Simulation summary

Crystal & Symmetry & Method & R2SCAN gap with the coupling [eV] & lab value \\
\hline
Tl4As2O7 & P-3m1, no. 164 & r2SCAN+SOC & 2.78 & - \\
AlAgK2As2 & Ibam, no. 72 & r2SCAN+SOC & 1.22 & - \\
Ag3Mo3O13As & P-1, no. 2 & r2SCAN+SOC & 1.77 & - \\
Lu3PO3 & C2/m, no. 12 & r2SCAN+SOC & 1.53 & - \\
RhSbO4 & I41md, no. 109 & r2SCAN+SOC & 0.74 & - \\
NH7F4 & R3c, no. 161 & r2SCAN+SOC & 8.32 & - \\
Zr2Li6O7 & C2/c, no. 15 & r2SCAN+SOC & 4.63 & - \\
Ga4TeSe3 & P63mc & r2SCAN+SOC & 0.86 & - \\
MgCaLiSiN3 & C2/m, no. 12 & r2SCAN+SOC & 3.47 & MgCaLiSiN3 (C2/m): band gap 4.6 eV (powder, doped, UV/vis reflectance edge) \\
ZnF2·4H2O & Pca21, no. 29 & r2SCAN+SOC & 5.49 & - \\
LuO(NO3) & Aem2 & r2SCAN+SOC & 3.09 & - \\
Sr4P2O & P21/m, no. 11 & r2SCAN+SOC & 0.79 & - \\
Tl4I3F & Immm, no. 71 & r2SCAN+SOC & 1.70 & - \\
LaAgTeSe & R-3m & r2SCAN+SOC & 1.65 & - \\
BiSnSr2P & P21/m, no. 11 & r2SCAN+SOC & 0.30 & - \\
Al2O3 & Pnnm, no. 58 & r2SCAN+SOC & 4.12 & Al2O3 (corundum, R-3c): band gap 9.1 eV (300 K, normal-incidence specular reflectance) \\